Calculated properties

1. Ni₂ZnO₄ (space group I4₁/a): DFT-PBEsol atomic volume 9.7 A^3/atom
2. VRuN (space group I4̄m2): DFT-PBE atomic volume 11.0 A^3/atom
3. C (space group Ia-3): GFN1-xTB (tight binding) atomic volume 5.4 A^3/atom; vs lab value: C (Fd-3m): volume 5.67 Å³/atom (283 K, diffraction)
4. ordered BeCd₀.₅Zn₀.₅Te₂ (space group Cm): DFT-PBEsol atomic volume 26.1 A^3/atom
5. scandia (space group R3̄c): rigid-ion Morse (force field) atomic volume 11.7 A^3/atom; vs lab value: Sc2O3 (Ia-3): volume 11.80 Å³/atom (diffraction)
6. Fe₂CoPt₂Ni₃ (space group C2/m): MACE-MPA-0 (machine-learned potential) atomic volume 12.7 A^3/atom
7. ordered K₀.₅Na₀.₅ZnF₃ (space group Fm3̄m): vdW-DF-C09 atomic volume 13.1 A^3/atom
8. mercuric telluride (space group F4̄3m): LAK atomic volume 38.0 A^3/atom; vs lab value: volume 33.70 Å³/atom (diffraction)
9. Nb2AsP (space group Imm2): PET-MAD-S 1.6 (machine-learned potential) atomic volume 16.8 A^3/atom
10. ordered La₂Hf₀.₅Zr₁.₅O₇ (space group R3̄m): DFT-PBE atomic volume 14.5 A^3/atom
11. ordered Cd₀.₅Zn₀.₅Sn₀.₅Ge₀.₅O₃ (space group R3): DFT-PBE atomic volume 12.7 A^3/atom
12. WSO₆ (space group R3̄): DFT (LDA) atomic volume 9.6 A^3/atom
13. ordered InTe₀.₅S₀.₅ (space group P3m1): PBE+D3(BJ) atomic volume 30.6 A^3/atom
14. ordered Hf₀.₅Ti₀.₅GeSi (space group C2): MACE-MPA-0 (machine-learned potential) atomic volume 16.0 A^3/atom
15. antiferrodistortive STO: rigid-ion Morse (force field) (remark: doubtful) atomic volume 12.1 A^3/atom; vs lab value: volume 11.84 Å³/atom (diffraction)
16. NiIn3 (space group C2/m): vdW-DF-cx atomic volume 20.9 A^3/atom
17. NiAl₂In (space group P2/m): DFT-PBE atomic volume 17.0 A^3/atom
18. Be₃ZnO₄ (space group Amm2): DFT-PBE atomic volume 8.6 A^3/atom
19. Sb₅As₃ (space group R3m): SevenNet-l3i5 (machine-learned potential) atomic volume 28.7 A^3/atom
20. ordered Sn₀.₆₂₅Si₀.₃₇₅ (space group P4̄3m): DFT-r2SCAN atomic volume 29.1 A^3/atom
21. Li₃AgPd₂H₄ (space group Amm2): DFT-r2SCAN atomic volume 10.3 A^3/atom
22. BeTiB (space group P6̄m2): DFT-PBE atomic volume 9.8 A^3/atom
23. ordered Al₀.₂In₀.₄Ga₀.₄Sb (space group P1): DFT-PBEsol atomic volume 31.0 A^3/atom
24. IGZO (space group R3m): SevenNet-l3i5 (machine-learned potential) atomic volume 12.2 A^3/atom
25. MnP-type nickel monosilicide: DFT-PBE atomic volume 12.2 A^3/atom; vs lab value: volume 12.09 Å³/atom (diffraction)
26. MgBiSbO6 (space group P42nm): DFT-r2SCAN atomic volume 12.0 A^3/atom
27. Ca₂AuN (space group Cmcm): WC atomic volume 19.1 A^3/atom; vs lab value: volume 19.89 Å³/atom (diffraction)
28. Sb2S3 (space group Pnma): PBE+D3(BJ) atomic volume 23.4 A^3/atom; vs lab value: volume 24.22 Å³/atom (128 K, diffraction)
29. rhombohedral bismuth (space group R3̄m): DFT-PBEsol atomic volume 34.4 A^3/atom; vs lab value: volume 35.38 Å³/atom (diffraction)
30. MnP-type palladium monogermanide: DFT-PBEsol atomic volume 15.8 A^3/atom; vs lab value: volume 15.75 Å³/atom (diffraction)
31. ordered Tl₃Ta₀.₅Nb₀.₅Se₄ (space group P4̄3m): PET-MAD-S 1.6 (machine-learned potential) atomic volume 31.7 A^3/atom
32. Zr₂Ta₃ (space group R3̄m): DFT-PBEsol atomic volume 19.1 A^3/atom